Simulation summary

| Formula | Space group | Case | Functional | Remark | Result | measured |
|---|---|---|---|---|---|---|
| rhombohedral MgCdTe2 | R3m | (11-20) face, 4.6 Å thick | HSE12 | doubtful: it includes the strain energy of another functional's geometry | surface formation energy 0.25 J/m² | - |
| hexagonal neptunium trichloride (NpCl3) | P6_3/m | - | MACE-MPA-0 (machine-learned potential) | - | mean atomic volume 25.9 Å3/atom | volume = 25.36 Å³/atom (diffraction) |